Simulation summary

## Cr3WN4 (space group P-6m2), -2.4% biaxial strain in the (11-20) plane
PBE results
remark: doubtful
mean atomic volume: 8.5 Å³/atom

## AgBP2S6, atomically thin sheet, +0.75% biaxial strain in its plane
PBEsol results
electron affinity χ: 4.61 eV

## ordered MnSe0.5Te0.5 (space group R3m)
PBE results
remark: not the ground state
mean atomic volume: 29.0 Å³/atom

## Nb2TaK3O9 (space group P4/mmm)
r²SCAN results
calculated band-gap energy: 1.96 eV

## TiPdGe2 (space group Pmn21)
PBEsol results
density of states within about 0.2 eV of the Fermi energy: 0.353 states/eV per atom

## MoSnLi2O6 (space group R-3), -1.5% biaxial strain in the (0001) plane
HSE06 results
calculated band-gap energy: 3.79 eV

## LiBO2 (space group P21/c), -2.25% uniaxial strain along [001]
PBEsol results
mean atomic volume: 9.1 Å³/atom
experiment: unstrained LiBO2 (P21/c): volume = 9.26 Å³/atom (diffraction)

## Co3NiSiPb (space group P3m1), -0.5% uniaxial strain along [0001]
PBEsol results
lattice parameter along the a axis: 3.936 Å
c-axis lattice parameter: 5.704 Å
crystal density: 10.21 g/cm³
mean nearest-neighbour (NN) spacing: 2.346 Å
minimum first-shell coordination distance d_min of Pb: 2.610 Å
longest Pb–X distance (X = first-shell neighbor): 3.176 Å